Simulation summary

1. manganese orthotellurate (Mn3TeO6) (R-3, No. 148): PBE (remark: not the ground state) a 8.939 Å, unit-cell edge length c 10.85 Å, ρ 5.155 g cm⁻³, nearest-neighbor distance averaged over all atoms 2.010 Å [experiment: a = 8.852, c = 10.65 Å (5 K, neutron powder diffraction), density 5.19 g/cm³ (Mg3TeO6 type, pycnometry)]
2. Sr2ZrSnO6 (Fm-3m): HSE06 calculated band gap 5.9 eV
3. HfFe6Ge6 (P6/mmm, No. 191): PBE density of states within about 0.4 eV of the Fermi energy 0.844 states/eV per atom, DOS spin polarization near E_F -21.13 %, highest spin magnetic moment among all atomic sites 1.890 μ_B [experiment: ordered moment 1.9 μB (for Fe, at a low temperature, by neutron diffraction, on a powder)]
4. WMo3S8 (Pmm2, No. 25), +3% equibiaxial strain in (010): LDA electron effective mass 0.56 m₀